Computed values

When LiCrO2 (R-3m) is measured, the ordered moment is 2.68 μB (for Cr, neutron diffraction). According to PBEsol, LiCrO2 (Cmcm) has a highest Γ-point phonon frequency of the simulation cell of 662.3 1/cm and a largest on-site spin moment of 2.345 μ_B.
According to HSE06, B2Nb4SnTe (P-6m2) has a C33 of 283.8 GPa, a C44 of 137.8 GPa, a Poisson's ratio (Hill) of 0.242, a longitudinal sound velocity vl (polycrystalline) of 6.092 km s⁻¹, a transverse acoustic velocity vT in polycrystalline form of 3.553 km s⁻¹ and a ΘD (elastic) of 462.2 K.
At the PBEsol level, BaCu2O3SeTi (P1) shows a heat of formation of -1.77 eV atom⁻¹.
At the PBEsol level, Al7Nb (P2/m) shows a Hill shear modulus of 49.34 GPa, an E_Hill of 127.5 GPa, a Poisson's ratio (Hill) of 0.293, a longitudinal sound velocity vl (polycrystalline) of 6.831 km s⁻¹, a transverse acoustic velocity vT in polycrystalline form of 3.699 km s⁻¹ and a ΘD (elastic) of 485.5 K.
According to HSE06, AgAs2Ba2Li (P-6m2) (remark: doubtful) has a conduction-band effective mass of 0.37 m_e.
At the PET-OMat-S (machine-learned potential) level, Cr5Mo3 (P4/mmm) shows an atomic volume of 13.2 Å³ per atom.
At the r²SCAN level, BLiSe2 (I-42d) shows a conduction-band effective mass of 0.41 m_e.
At the HSE06+BSE level, ScSbO4 (C2/m) shows a lowest direct exciton binding energy of 0.996 eV, a photon energy of the first optically allowed exciton resonance of 4.168 eV and a n(589 nm) with excitonic effects of 1.924.
According to r2SCAN+rVV10, SrNbNO2 (I4cm) (+1% uniaxial strain along [110]) has a strain-induced change in total energy of 1.047 meV per atom and an axial stress under uniaxial loading (tensile positive) of 2.526 GPa.
According to r²SCAN, La6AsP2Sb3 (C2/m) has a N(E) within ~0.4 eV of EF of 0.136 states/eV per atom, a highest Γ-point phonon frequency of the simulation cell of 214.0 1/cm and a ΔE_mix vs. R-3m La2AsSb and R-3m La2PSb of 0.973 meV per atom.
At the PBEsol level, Cd3MgSTe3 (R3m) shows an atomic volume of 31.4 Å³ per atom.
According to r2SCAN+SOC, TiAlSi (P-62m) has a theoretical electronic band gap of 0.00 eV.
According to r²SCAN, SnSi5C6 (Pmm2) has an incompressibility of 209 GPa.
According to optB86b-vdW, Mo4Ir3Pt (Cmm2) has a N(E) within ~0.2 eV of EF of 0.576 states/eV per atom.
According to LDA, Br5Cs2ITi (I4mm) (+1% biaxial strain parallel to (110)) has an atomic volume of 32.5 Å³ per atom.
At the PBEsol level, LuPt (Cmcm) (cell parameters taken from YPt) shows a theoretical electronic band gap of 0.00 eV.
According to LDA, Cd2HgTe4Zn (Amm2) has a heat of formation of -0.31 eV atom⁻¹.
According to HSE06, GaO6ScW (P-31c) has a heat of formation of -2.40 eV atom⁻¹.
At the PBEsol level, AlGaN2 (R3m) ((0001) plane strained biaxially by +3.6%, remaining dimensions unchanged) shows a strain-induced change in total energy of 39.47 meV per atom and an average in-plane stress (tensile positive) of 15.31 GPa.
At the HSE06 level, As2BiCsZn4 (P4/mmm) (-2% strain applied along the [001] axis) shows a min. optical phonon freq. at Γ (imag. as negative) of -46.90 1/cm.
At the r²SCAN level, InSe2Y (R3m) shows a min. optical phonon freq. at Γ (imag. as negative) of 39.80 1/cm.
At the PBEsol level, MgTe6Zn5 (P3m1) shows a min. optical phonon freq. at Γ (imag. as negative) of 22.49 1/cm.
According to PBEsol+DMFT, GaNi2Pt (P4/mmm) has a theoretical electronic band gap of 0.00 eV.
According to PBEsol, Fr4Na4Se3Te (I4mm) has a mh* (harmonic average over directions) of 0.945 m_e, a Hill shear modulus of 9.08 GPa, an E_Hill of 23.40 GPa, a highest Γ-point phonon frequency of the simulation cell of 197.8 1/cm, a ΔE_mix vs. P4/nmm FrNaTe and P4/nmm FrNaSe of 7.914 meV per atom and a Poisson's ratio (Hill) of 0.289.
At the PBEsol level, AlTa4W5 (P4/mmm) shows a N(E) within ~0.2 eV of EF of 0.725 states/eV per atom, a Hill shear modulus of 90.25 GPa, an E_Hill of 241.9 GPa, a C11 of 372.5 GPa, a C12 of 195.4 GPa and a C13 of 180.7 GPa.
According to LDA, PbGe5Si2 (Pmm2) has a N(E) within ~0.2 eV of EF of 0.042 states/eV per atom.
At the optB88-vdW level, Cl6CuNa2Sn (R3) shows a N(E) within ~0.2 eV of EF of 0.210 states/eV per atom.
At the r²SCAN level, Mg2Te5Zn3 (I4/mmm) shows a heat of formation of -0.51 eV atom⁻¹.
At the HSE06 level, Au2TiAl (Fm-3m) shows an atomic volume of 16.4 Å³ per atom.
At the HSE06 level, InLaTe2 (R3m) shows a theoretical Eg (direct) of 2.015 eV.
At the HSE06+D3(BJ) level, GeSbTe3 (R-3) shows an atomic volume of 30.0 Å³ per atom.
At the PET-OMAD-S (machine-learned potential) level, CdMg4Rh (P4/mmm) (remark: doubtful: it relaxed to a cell whose proportions differ from the given one's by over 8%) shows an incompressibility of 59 GPa.